Pd-Au-Ag compound PdAu₄Ag₃ (I4/mmm) / vdW-DF-cx (remark: doubtful: it includes the strain energy of another functional's geometry) / formation enthalpy -0.07 eV/atom
yttrium palladium arsenide (YPdAs₂) (P4/nmm) / r²SCAN / computed energy gap 0.00 eV
CdHg2Zn2Se5 (Imm2), (100) surface, 4.2 Å film / HSE06 / computed E_g^dir 2.196 eV
zirconium titanium nitride (ZrTi₃N) (Pm-3m), neutral nitrogen-site vacancy, 35-atom cell, from the pure elements / HSE06 (remark: doubtful: it includes the strain energy of another functional's geometry) / ΔE_f 3.61 eV
LuInSc2Tl4Se8 (C2/m) / PBEsol / formation enthalpy -1.05 eV/atom
lanthanum gold sulfide (LaAuS₂) (Pbcm), neutral lanthanum-site vacancy, 32-atom cell / HSE06 / computed widest band gap in the vicinity of the Fermi level 1.850 eV / computed electronic gap between occupied and empty levels 0.000 eV
rock-salt GaN (Fm-3m), tungsten replacing gallium, 1 in 16 / PBEsol (remark: doubtful: the moment doesn't fit the electron count, so bands are partly filled on this k-mesh) / total magnetization of the cell 2.157 μB / highest spin moment of any atom 1.473 μB
α-Zr₂N₂S, (11-20) surface plane, 5.4 Å film / HLE17 / computed energy gap 1.25 eV; vs observed: Zr2N2S (P63/mmc): optical gap = 2.9 eV (film, nanostructure, 99 nm, ellipsometry)